DFT results

With HISS, we obtain for Mo2P3 (P-6m2) ((0001) biaxial strain, ε = +0.75%) a density of states within about 0.2 eV of the Fermi level of 0.131 states/eV per atom, an energy relative to the unstrained cell of 1.765 meV/atom and a mean in-plane stress, positive in tension of 2.471 GPa.

Calculations on OsSbS (P21/c) with r2SCAN yield a bulk modulus of 161 GPa.

As measured, LiBaSb (P63/mmc) has a volume of 31.22 Å³/atom (293 K, diffraction). Calculations on LiBaSb (P-6m2) with PBEsol yield a volume of 30.8 Å³ per atom.

Calculations on AlB2-type scandium diboride (P6/mmm) (-1.5% uniaxial strain parallel to [0001]) with PBEsol yield a lowest optical phonon at the zone centre (negative if imaginary) of 440.9 cm⁻¹.

With r2SCAN, we obtain for MgTaCo2 (P4/mmm) (-0.8% biaxial strain in the (001) plane) a volume of 14.2 Å³ per atom.

Calculations on V2Co3 (I4/mmm) with AM05 yield a volume of 11.0 Å³ per atom.

Calculations on Rb2AuH5 (I4mm) ((001) biaxial strain, ε = +2.4%) with r2SCAN (remark: without LO-TO splitting) yield a highest zone-center phonon frequency of 2071 cm⁻¹.

Calculations on La2GaNiO6 (R-3) with PBEsol+SOC yield a density of states within about 0.2 eV of the Fermi level of 0.204 states/eV per atom, a largest spin moment on one atom of 0.744 μB and a largest orbital moment on one atom, in size of 0.062 μB.

With PBEsol, we obtain for LiScSe2 (R-3m) a mean electron effective mass of 0.50 electron masses.

Calculations on CoMoCu (P4/nmm) with r2SCAN yield a density of states within about 0.2 eV of the Fermi level of 0.702 states/eV per atom.

With MN15-L, we obtain for Y3Au2Si (P4/mmm) a calculated band gap of 0.00 eV.

With PBEsol, we obtain for NaAgN2O6 (R-3) a volume of 12.5 Å³ per atom.

Calculations on Ba2TiPdO6 (Fm-3m) with DD-RSH-CAM yield a calculated smallest direct gap of 2.524 eV.

Calculations on Na2LiTlI4 (Cmmm) with HSE06 (remark: doubtful: it includes the strain energy of another functional's geometry) yield an energy of mixing from Na3TlI4 and Li3TlI4 in the Cmmm structure of -9.637 meV/atom.

With PBEsol, we obtain for MnBeZn2O4 (I-42m) (-2.4% uniaxial strain parallel to [110]) a net magnetic moment of 0.62 μB per atom.

With MACE-MPA-0 (machine-learned potential), we obtain for PtCu2Ga (P4/mmm) (remark: without LO-TO splitting) a highest zone-center phonon frequency of 195 cm⁻¹.

Calculations on PdPtNi2 (P4/mmm) with PBEsol yield a net magnetic moment of 0.52 μB per atom.

Calculations on TiSnS4 (I-4) with PBEsol yield a volume of 25.4 Å³ per atom.

Calculations on BaCu4P2 (R-3m) with MACE-MPA-0 (machine-learned potential) yield a formation energy of -0.37 eV per atom.

Calculations on Y3Ru2Cd (P4/mmm) (fixed Y3Ru2In cell) with PBEsol yield a resistivity times mean free path, ρλ (along c) of 14.15 10⁻¹⁶ Ω m².

Calculations on In2Ga2S3Se (Cm) with HSE06+D3(BJ) (remark: without LO-TO splitting) yield a highest zone-center phonon frequency of 351 cm⁻¹.

With AM05, we obtain for PtAu2Zn (P4/mmm) a density of states within about 0.2 eV of the Fermi level of 0.166 states/eV per atom and a mean Fermi velocity of 7.710 10⁵ m/s.

With MACE-MPA-0 (machine-learned potential), we obtain for TiGe (Cmcm) a volume of 16.0 Å³ per atom.

Calculations on RbLa2TlSe4 (P-6m2) with r2SCAN (remark: without LO-TO splitting) yield a highest zone-center phonon frequency of 190 cm⁻¹.